{"compound": "bimolecular gas-phase exchange WOCl4 + SiH(CH3)3 → WH(O)Cl3 + SiCl(CH3)3", "method": "ωB97X-D3(BJ)", "S(products) − S(reactants) at 298 K and 1 bar [J/(mol K)]": 17.2, "ΔZPE_rxn [kJ/mol]": 0.7}
{"compound": "MoSi2 (molybdenum disilicide)", "system": "(2 2 -1)-oriented surface, C11b structure, unreconstructed, vicinal to (110), second lowest-energy edge termination in PBEsol at midway chemical potentials, whose least coordinated atom is Si with 5 neighbours, stoichiometric", "method": "r²SCAN+rVV10 on rescaled PBEsol geometries", "remark": "not checked against measurements", "surface energy γ [J m⁻²]": 2.7}
{"compound": "gas-phase reaction Se(NiPr2)2 → SeH(NiPr2) + iPrN=CMe2", "method": "transition-state theory on CCSD(T)//PBE0-D3(BJ)", "remark": "not checked against measurements", "log10 k∞ (s⁻¹) at 200 °C": -4.0, "log10 k∞ (s⁻¹) at 300 °C": -1.0, "log10 k∞ (s⁻¹) at 400 °C": 1.2}
{"compound": "bimolecular oxidative-addition reaction between W(CO)5(g) and H2O(g) producing WH(OH)(CO)5(g)", "method": "ωB97X-D3(BJ)", "S(products) − S(reactants) at 298 K and 1 bar [J/(mol K)]": -131.5, "ΔZPE_rxn [kJ/mol]": -1.4}
{"compound": "bixbyite indium oxide", "space_group": "No. 206", "system": "H at an interstitial site adjacent to Ga on the In site, net charge +1, at the In lattice position having 6 O atoms 2.13 to 2.23 Å away", "method": "r²SCAN", "net Bader charge of one oxygen atom located 3.2 Å from the centre of the defect [e]": -1.28, "mean Bader charge on 2 O atoms at 3.3 Å from the defect centre [e]": -1.30, "mean Bader charge on 2 O atoms at 3.7 Å from the defect centre [e]": -1.29, "net Bader charge of one indium atom located 3.8 Å from the centre of the defect [e]": 1.94, "net Bader charge of one oxygen atom located 3.8 Å from the centre of the defect [e]": -1.30, "mean Bader charge on 2 In atoms at 4.5 Å from the defect centre [e]": 1.94}
{"compound": "aqueous Ge-O scission with HCl as the etching species (Ge(OH)2F-OSiH3 cluster for SiGe oxide)", "system": "3 extra explicit H2O, [preassociated etchant] = 1 M, associative mechanism", "method": "ωB97M-V/SMD//B3LYP-D4", "remark": "this method missed its lab check", "ΔG_RC relative to isolated reactants (T = 25 °C) [kJ/mol]": 19.2, "Gibbs free energy of the first transition state (Ge-Cl bond formation) relative to the separated reactants at 25 °C [kJ/mol]": 21.0, "G_rel of the 1st intermediate (adduct, T = 25 °C, referenced to separated reactants) [kJ/mol]": 3.4, "G_rel of intermediate 2 (adduct, 25 °C, reference: reactants at infinite separation) [kJ/mol]": 17.9, "Gibbs energy ΔG of the Ge–O bond-breaking transition state TS3 at 25 °C referenced to infinitely separated reactants [kJ/mol]": 26.5, "ΔG of the product complex vs. separated reactants (25 °C) [kJ/mol]": 19.0}
{"compound": "Pca2₁ HfO2 with 9.38% Mn on cation sites, compensated by vacancies on 4.69% of O sites", "system": "zero stress, single Hf29Mn3O61 SQS cell, homogeneous polarization switching with polar and spacer layers interchanged", "method": "HSE06 on r²SCAN+rVV10 geometries", "remark": "not checked against measurements; the polar phase is strongly distorted", "ΔE_sw (switching barrier) [meV per formula unit]": 55.0}
{"compound": "hydroxylated (0001) surface of hexagonal La2O3 with 10.0 OH groups per nm²", "system": "reaction O-Hf(NEtMe)3* + H2O → O-Hf(NEtMe)2(OH)* + HNEtMe (co-reactant's ligand exchange; following O-H* + Hf(NEtMe)4 → O-Hf(NEtMe)3* + HNEtMe; the grafted Hf is bonded to one O and one OH of the surface), slab model with a 1.20 nm² lateral cell", "method": "RPBE//r²SCAN+rVV10", "remark": "r2SCAN+rVV10 missed its lab check on barriers; the barrier may be largely the molecule's release from another site", "barrier height referenced to the adsorbed state [eV]": 0.44, "relative energy of the transition state (zero = separated reactants) [eV]": 0.19, "reverse activation energy from the adsorbed products [eV]": 0.64, "overall reaction barrier, maximum energy rise from any state to a subsequent state, including product desorption [eV]": 0.44}
{"compound": "m-hafnium oxide", "system": "Ta on the Hf site, charge 0, spin 1/2, about C1 symmetry, nucleus: Ta with 7 O at 2.01 to 2.22 Å, part of the defect and with the most spin", "method": "HSE06", "net spin within the atom's Voronoi cell [electrons]": 0.691, "s-orbital spin population in the atom's PAW sphere [electrons]": 0.080, "p-orbital spin population in the atom's PAW sphere [electrons]": 0.002, "atomic d spin population ρ_d (PAW sphere) [electrons]": 0.686, "atomic f spin population ρ_f (PAW sphere) [electrons]": 0.001}
{"compound": "hexagonal SiC (silicon carbide)", "space_group": "No. 186", "system": "aluminum occupying the carbon site at a fault with the (4,1) stacking sequence on the (0001) plane, 4H, Zhdanov sequence running toward the Si face, q = -1, with respect to the same defect at the bulk cubic site on the polar fault's low-energy side", "method": "HSE06 on r²SCAN geometries (VASP)", "remark": "not checked against measurements; uncertain by about 0.005 eV from the potential step across the fault", "E_site (cubic stacking, 0.3 Å from the fault midplane toward the anion face) [eV]": -0.057, "segregation energy in a cubic-stacked layer 2.2 Å from the fault centre towards the cation face [eV]": -0.142}
{"compound": "elementary step CH2CCH* + O* → CH2CC* + OH* on Cu(111)", "method": "harmonic transition-state theory on RPBE//rev-vdW-DF2", "log₁₀(k_1/s⁻¹), forward step, per site with θ = 1 for each adsorbed reactant, T = 200 °C": 5.8, "log₁₀(k_1/s⁻¹), forward step, per site with θ = 1 for each adsorbed reactant, T = 300 °C": 7.1, "log₁₀(k_1/s⁻¹), forward step, per site with θ = 1 for each adsorbed reactant, T = 400 °C": 8.0, "300 °C reverse rate constant per site at unit coverages, log10(k/s⁻¹)": 5.8}
{"compound": "bare Ir(111)", "system": "ordered monolayer of the phosphonic acid C8H19O3P (R-PO(OH)2 → RPO3H* + ½ H2, R = octyl), 5.24 molecules per nm², 1 per cell", "method": "optB88-vdW on rev-vdW-DF2 geometries", "remark": "not checked against measurements; a thicker slab probably binds a little more strongly", "energy change per molecule on reaction of the gas with the uncoated surface (negative if energy is released) [eV]": -2.15}
{"compound": "a-InGaZnO (In:Ga:Zn = 2:1:1) with one O atom replaced by F", "system": "charge -1, as a fluoride ion, with two electrons trapped near it, with F bonded to Zn at 2.09 Å, In at 2.23 Å, Zn at 2.25 Å, In at 2.58 Å", "method": "r²SCAN", "remark": "a learned potential made the glass; in a larger cell the conduction band may take its electrons", "highest harmonic wavenumber of the defect with the host atoms frozen [cm^-1]": 313, "net Bader charge of that fluorine atom [e]": -0.82}
{"compound": "SnS-type monolayer of SnTe at the transition state of uniform polarization reversal", "system": "doped by two symmetric gates, carriers at 300 K, atoms held fixed", "method": "r²SCAN+rVV10", "remark": "not checked against measurements", "electronic free energy relative to its polar form with 10×10¹³ holes per cm² [meV per 4-atom cell]": 10.54, "electronic free energy relative to its polar form with 3×10¹³ holes per cm² [meV per 4-atom cell]": 11.11, "electronic free energy relative to its polar form with 1×10¹³ holes per cm² [meV per 4-atom cell]": 10.62, "electronic free energy relative to its polar form with no carriers [meV per 4-atom cell]": 10.37, "electronic free energy relative to its polar form with 1×10¹³ electrons per cm² [meV per 4-atom cell]": 6.92, "electronic free energy relative to its polar form with 3×10¹³ electrons per cm² [meV per 4-atom cell]": 0.29}
{"compound": "gas-phase dissociation AlMe2(AsH3)⁺ → AlMe(AsH3)⁺ + CH3", "method": "ωB97M-V//ωB97X-D3(BJ)", "remark": "not checked against measurements", "fragmentation energy at 0 K [eV]": 3.64}
{"compound": "gaseous GeHEt", "system": "name: ethylhydridogermanium", "method": "ωB97M-V//ωB97X-D3(BJ)", "Ge 4p weight in the excess-electron MO of the relaxed anion [%]": 96, "r.m.s. radius of the attached electron's orbital in the geometry-optimised anion [Å]": 2.1}
{"compound": "the gas-phase reaction SeMe(hmds) → SeMe + hmds", "system": "hmds: bis(trimethylsilyl)amido", "method": "PBE0-D3(BJ)", "reactant Se-N distance to the leaving group [Å]": 1.864, "total Mayer-Wiberg bond order to the leaving ligand": 0.94, "k_rel (relaxed force constant) of the bond undergoing dissociation [N/m]": 297, "Σq_Bader over the atoms of the leaving ligand, reactant state [e]": -0.34, "electronic dissociation energy to unrelaxed fragments [kJ/mol]": 288}
{"compound": "hydroxylated α-Al2O3(0001), with 15.3 bridging OH per nm²", "system": "surface Al atom (bonded to 5 O; 1.4 Å below the adsorbate-free surface's top heavy atom) beside the adsorbed product of the step O-H* + MoCl5 → O-MoCl4* + HCl, coverage 0.73 per nm²", "method": "PBEsol ΔSCF on r²SCAN+rVV10 geometries", "remark": "its lab check passed, but had no case like this; the product may have lower forms", "E_B(Al 2p3/2) − E_B(substrate Al 2p3/2) [eV]": 0.35}
{"compound": "hcp Ru (10-12)[1-210] symmetrical tilt grain boundary containing Co", "system": "sitting substitutionally on Ru positions, solute excess counted as 2.92 solute atoms per nm²", "method": "PBEsol + Landauer transport", "remark": "the same calculation in r2SCAN missed its lab check on pure metals' clean boundaries; what a magnetic solute adds depends strongly on the functional; the functionals differ on the solute's moment; may not be converged; its magnetic state is unsure", "specific resistance of the spin-up channel [fΩ m²]": 0.998, "spin-down channel area-specific resistance [fΩ m²]": 0.998}
{"compound": "amorphous In-Ga-Zn-O (In:Ga:Zn = 3:1:2)", "system": "Ga atom (bonded to 4 O; 2.82 Å from the defect) at interstitial H (charge -1; as a hydroxyl; nearest metals Zn at 2.3 Å, Ga at 2.4 Å, Zn at 2.7 Å, In at 2.8 Å and Ga at 2.8 Å)", "method": "r²SCAN", "remark": "such values missed their lab check; a learned potential made the glass; it may ionize in a larger cell; metals trap two of the electrons, and in HSE06 such forms are almost never as stable as charge +1; includes a lasting rearrangement of the glass; the sign means little, as η is near 1", "gallium-71 quadrupolar coupling C_Q [MHz]": -10.8, "η (EFG)": 0.92}
{"compound": "amorphous indium-gallium oxide (2:1 In:Ga)", "system": "In atom (bonded to 4 O; to 5 O without the defect; 2.97 Å from the defect) at interstitial H (charge -1; as H on metal; nearest metals In at 1.9 Å, Ga at 2.4 Å, In at 2.6 Å, Ga at 2.9 Å and In at 3.0 Å)", "method": "r²SCAN", "remark": "not checked against measurements; a learned potential made the glass; usually not the lowest form at this charge; without the cell's charged background, about 0.2 eV higher per unit of positive charge; with the core hole its sign may differ", "initial-state chemical shift of the In 1s binding energy from its mean in the defect-free film [eV]": 0.39, "initial-state In 1s core-level binding energy shift relative to the same atom in the defect-free structure [eV]": 0.12}
{"compound": "gas-phase dissociative electron attachment e⁻ + SnCl3(dmae) → SnCl2(dmae) + Cl⁻", "system": "dmae: 2-dimethylaminoethoxo", "method": "B2GP-PLYP-D3(BJ)//ωB97X-D3(BJ)", "remark": "not checked against measurements", "thermodynamic threshold (T = 0 K) [eV]": 0.04}
{"compound": "hydroxylated monoclinic ZrO2(-111) surface (4.5 bridging OH/nm²)", "system": "surface O atom (bonded to 2 H and Zr; donating an H bond to O; 0.9 Å above the adsorbate-free surface's top heavy atom) beside reacted MeSO3H (split into CH3O3S (on Zr) and H (on O)), θ = 0.75 nm⁻²", "method": "r²SCAN on r²SCAN+rVV10 geometries", "remark": "other products may be lower", "ground-state Bader charge of O [e]": -1.33, "net Bader charge of the core-ionized oxygen atom, core-hole charge included [e]": -1.02}
{"compound": "Sm-type lithium", "method": "RPBE + Boltzmann transport with electron-phonon scattering", "remark": "the same calculation in r2SCAN missed its lab check on Hall coefficients for a constant mean free path", "low-field ordinary Hall constant at 295 K for a field applied along the a direction (positive if hole-like) [×10⁻¹⁰ m³/C]": -1.35, "295 K low-field ordinary Hall coefficient (B along c, electrons negative, holes positive) [×10⁻¹⁰ m³/C]": -1.17, "ordinary ⟨R_H⟩ (295 K, B → 0, orientation average) [×10⁻¹⁰ m³/C]": -1.29, "Hall mobility μ_H limited by electron-phonon scattering (T = 295 K, from orientationally averaged quantities) [cm2/V·s]": 14}
{"compound": "gaseous ReCl", "system": "name: rhenium monochloride", "method": "binary-encounter-Bethe (BEB) theory on Hartree-Fock orbitals with an ωB97M-V threshold", "remark": "not checked against measurements; its ionization threshold is unsure; Hartree-Fock's electronic state may differ from DFT's; a ground state's spin is unsure", "total electron ionization (EI) cross-section maximum [Å²]": 8.42, "incident electron energy at maximum ionization cross section [eV]": 66}
{"compound": "SiH3CH3* → CH3* + SiH3* on Si-terminated tetragonal WSi2(112)", "method": "harmonic transition-state theory on RPBE//rev-vdW-DF2", "300 °C reverse rate constant per site at unit coverages, log10(k/s⁻¹)": -11.2, "log10 of the reaction probability per incident gas molecule at 300 °C": -17.6}
{"compound": "P21/c HfO2 with 6.25% of the cations replaced by Ce", "system": "+3% biaxial strain relative to the polar phase's (111) plane, lowest-energy orientation for this phase, one Hf30Ce2O64 SQS cell", "method": "HSE06 on r²SCAN+rVV10 geometries", "remark": "not checked against measurements", "ΔE relative to the polar Pca2_1 film [meV per formula unit]": -36.4}
{"compound": "(111)-oriented CoSi2 with a bare surface ending in the atomic planes Si, Co, Si", "system": "C atom (bonded to 3 F, and to Si of the surface) of intact adsorbed CF3, θ = 0.91 nm⁻²", "method": "r²SCAN+rVV10", "remark": "at best metastable, as a reacted form is lower", "d(C–F) [Å]": 1.35, "C(adsorbate)-Si(surface) bond distance [Å]": 1.96, "height above the topmost non-hydrogen atom of the adsorbate-free surface [Å]": 1.9}
{"compound": "orthorhombic IrSi (iridium monosilicide)", "space_group": "No. 62", "system": "(102) surface plane, outer planes as cut: Ir/Si/Ir/Si at depths of 0.0/0.6/0.9/1.0 Å, axes: 5.6 × 3.3 × 6.3 Å", "measured": "IrSi (Pnma): work function = 5.08 eV (photoemission in UHV)", "method": "rev-vdW-DF2", "remark": "not checked against measurements", "WF [eV]": 5.2}
{"compound": "HfSiO4", "space_group": "I41/amd", "system": "vacancy of O next to interstitial H, charge -2, spin 1/2, about C1 symmetry, nucleus: O with 1 Si at 1.72 Å and 2 Hf at 2.09 to 2.21 Å, 3.79 Å from the atom with the most spin", "method": "r²SCAN on HSE06 geometries", "remark": "the sign means little, as η is near 1", "¹⁷O quadrupolar coupling constant C_Q [MHz]": 2.59}
{"compound": "tetragonal C1 N1 Ti2", "space_group": "No. 141", "system": "H at a vacancy trap on the C sublattice", "method": "PBEsol on rescaled r²SCAN geometries", "remark": "not checked against measurements; the lone vacancy reconstructs, with one N atom moved from its own site to a site of C", "common logarithm of the vacancy content per matrix atom that puts half of the H in H–vacancy complexes at 100 °C": -30.1, "common logarithm of the vacancy content per matrix atom that puts half of the H in H–vacancy complexes at 400 °C": -16.7, "common logarithm of the vacancy content per matrix atom that puts half of the H in H–vacancy complexes at 800 °C": -10.6}
{"compound": "(Mg, Hf)-codoped w-GaN with Mg on 8.33% and Hf on 8.33% of cation sites", "system": "(0001) film, biaxial strain ε = -2%, one quasi-random cation arrangement in a Ga40Mg4Hf4N48 cell", "method": "r²SCAN+rVV10", "N effective coordination number": 3.9, "average bond length of N [Å]": 1.946}